DFT results

[CHGNet 0.3.0 (machine-learned potential)] KPrS2 (space group R-3m, #166): volume = 28.8 Å^3/atom; vs measured: volume = 27.77 Å³/atom (302 K, diffraction)
[PBEsol] PbGe3SSe3 (space group Cm, #8): volume = 22.9 Å^3/atom
[rev-vdW-DF2] SOI2 (space group P21/m): volume = 29.4 Å^3/atom
[LDA] A15 Ta3Sn, uniaxial [111] strain of +3%: volume = 18.0 Å^3/atom; vs measured: unstrained Ta3Sn (Pm-3n): volume = 18.36 Å³/atom (diffraction)
[r2SCAN] TaSiC2 (space group P3m1), +1.6% biaxial strain in the (0001) plane: volume = 12.5 Å^3/atom
[HSE06+D3] SiCl4 (space group C2/c) (remark: doubtful: two programs disagree under rev-vdW-DF2): volume = 31.3 Å^3/atom
[LDA] LiYbAu2P2 (space group P-3m1, #164): volume = 16.9 Å^3/atom
[PBEsol] Sn2Ta2O7 (space group C2/m): volume = 13.7 Å^3/atom; vs measured: Sn2Ta2O7 (Fd-3m): volume = 13.04 Å³/atom (diffraction)
[r2SCAN] Sc2GaF9 (space group P-3m1, #164), uniaxial [0001] strain of -2.4%: volume = 15.3 Å^3/atom
[r2SCAN] YGe3 (space group Cmcm, #63), P = 2 GPa: volume = 20.2 Å^3/atom
[PBEsol] BaMn2As2 (space group I4/mmm, #139), (100)-plane biaxial strain: +2%: volume = 21.5 Å^3/atom
[PBEsol] Sc3Y2Ga2N7 (space group R3m, #160), (0001)-plane biaxial strain: +1.2%: volume = 11.8 Å^3/atom
[MACE-MPA-0 (machine-learned potential)] PtPdNiGa (space group Pmmm, #47): volume = 14.0 Å^3/atom
[PBEsol] Ta8Ru3Zn (space group P4/mmm, #123), P = 12 GPa: volume = 15.5 Å^3/atom
[r2SCAN] Mn2Co21B6 (space group Fm-3m), -1.5% biaxial strain in the (001) plane (remark: doubtful): volume = 9.6 Å^3/atom
[r2SCAN] delafossite YCuO2 (space group R-3m), +1% biaxial strain in the (0001) plane: volume = 15.6 Å^3/atom
[HSE12s] AuCu3-type YSn3: volume = 25.8 Å^3/atom
[PBEsol] TiPdSi (space group P63mc): volume = 14.8 Å^3/atom
[r2SCAN] Zr4LiC2Bi (space group P-6m2): volume = 19.1 Å^3/atom
[CHGNet 0.3.0+D3(BJ) (machine-learned potential)] β-GaS, uniaxial [11-20] strain of +1.5%: volume = 20.8 Å^3/atom; vs measured: unstrained GaS (P63/mmc): volume = 21.57 Å³/atom (diffraction)
[MACE-MPA-0 (machine-learned potential)] Ta6FeP2 (space group P-62m): volume = 15.5 Å^3/atom
[r2SCAN] RhPt5Ni4 (space group P4/mmm, #123): volume = 13.4 Å^3/atom
[r2SCAN] Li3SbS4 (space group I4/mmm, #139), P = 6 GPa: volume = 16.0 Å^3/atom
[PET-OMat-S (machine-learned potential)] Fe6GaGe (space group P-6m2, #187), (0001)-plane biaxial strain: -1%: volume = 11.9 Å^3/atom